First-principles data

PET-OMat-S (machine-learned potential) gives tetragonal CaGa2Al2 (No. 129) a volume per atom of 20.6 Å3/atom. Experiment gives CaGa2Al2 (I4/mmm) a volume of 20.16 Å³/atom (diffraction).
PBEsol gives triclinic ZnAl2SeTe3 (No. 1) a volume per atom of 28.4 Å3/atom.
r2SCAN predicts that tetragonal Ti3In (No. 139) has a volume per atom of 18.0 Å3/atom.
r²SCAN+D3(BJ) predicts that monoclinic AlPS4 (aluminum thiophosphate) (No. 12) has a volume per atom of 20.2 Å3/atom. When AlPS4 (P222) is measured, the volume is 23.99 Å³/atom (diffraction).
PET-OMAD-S (machine-learned potential) predicts that monoclinic ordered Ga0.7Al0.3 (No. 12) (remark: doubtful: it relaxed to a cell whose proportions differ from the given one's by over 8%) has a volume per atom of 17.1 Å3/atom.
PET-OMat-S (machine-learned potential) predicts that monoclinic Y2ScIn3Se6 (No. 12) has a volume per atom of 27.9 Å3/atom.
PET-MAD-S 1.6+D3(BJ) (machine-learned potential) predicts that Bi2O2ClBr (P4mm) has a volume per atom of 19.7 Å3/atom.
PBEsol predicts that monoclinic ZrF4 (zirconium tetrafluoride) (No. 14) has a volume per atom of 12.0 Å3/atom. In experiments on ZrF4 (P42/m), the volume is 12.04 Å³/atom (293 K, diffraction).
PBEsol predicts that rhombohedral Au3AgZn4 (No. 166) has a volume per atom of 15.3 Å3/atom.
r²SCAN+rVV10 gives tetragonal MnGaSi (No. 139) a volume per atom of 13.1 Å3/atom.
PET-OMAD-S (machine-learned potential) gives orthorhombic TiSiO4 (titanium orthosilicate) (No. 65) a volume per atom of 9.1 Å3/atom.
SevenNet-l3i5 (machine-learned potential) predicts that orthorhombic BaGa2Si2 (No. 63) has a volume per atom of 23.7 Å3/atom.
r2SCAN predicts that monoclinic Li2Ta3N5 (No. 12) has a volume per atom of 9.9 Å3/atom.
rMS-RPBEl predicts that cubic Sc3Sn (No. 221) has a volume per atom of 23.4 Å3/atom.
PBEsol gives tetragonal ordered ZnTe0.5S0.5 (No. 115) a volume per atom of 23.4 Å3/atom.
r²SCAN+rVV10 predicts that In2MnNiO6 (P21/c) has a volume per atom of 10.2 Å3/atom.
r²SCAN+rVV10 predicts that CdIn4As4Se (R3m) has a volume per atom of 28.2 Å3/atom.
PET-MAD-S 1.6 (machine-learned potential) gives monoclinic Li3ScBi2 (No. 12) a volume per atom of 21.0 Å3/atom.
r2SCAN gives Zr2VN2 (C2/m) a volume per atom of 12.9 Å3/atom.
HSE06 gives trigonal CsGaBiH (No. 156) a volume per atom of 30.2 Å3/atom.
MACE-MPA-0 (machine-learned potential) predicts that monoclinic ZrSi2O6 (No. 15) has a volume per atom of 13.3 Å3/atom.
r²SCAN+D3(BJ)-ATM gives orthorhombic IrAg2Zn8 (No. 71) a volume per atom of 14.7 Å3/atom.
PBEsol+U gives half-Heusler ErAuSn (No. 216) a volume per atom of 23.9 Å3/atom. When it is measured, the volume is 24.02 Å³/atom (diffraction).
BLYP+D3(BJ) predicts that rhombohedral KLi2LaI6 (No. 146) has a volume per atom of 35.8 Å3/atom.